Task: estimate the HSE06 result for V2Sr3O8(100) surface (C2) (8.7 Å slab).
Answer: computed band gap 4.71 eV
Experiment gives bulk V2Sr3O8 (R-3m) a band gap of 3.75 eV (powder, UV-vis diffuse reflectance).

Task: estimate the PBEsol result for AlInPSb (P3m1).
Answer: lowest optical phonon at the zone centre (negative if imaginary) 29.71 cm⁻¹

Task: estimate the r2SCAN result for Nb replacing Hf (site 1 of 3) in Hf5ScC6 (C2/m) (1 of 20 replaced).
Answer: density of states within about 0.4 eV of the Fermi level 0.195 states/eV per atom

Task: estimate the HSE06 result for Bi7In8P (Imm2) (remark: doubtful: it includes the strain energy of another functional's geometry).
Answer: energy of mixing from InBi and InP in the P42/mnm structure 32.04 meV/atom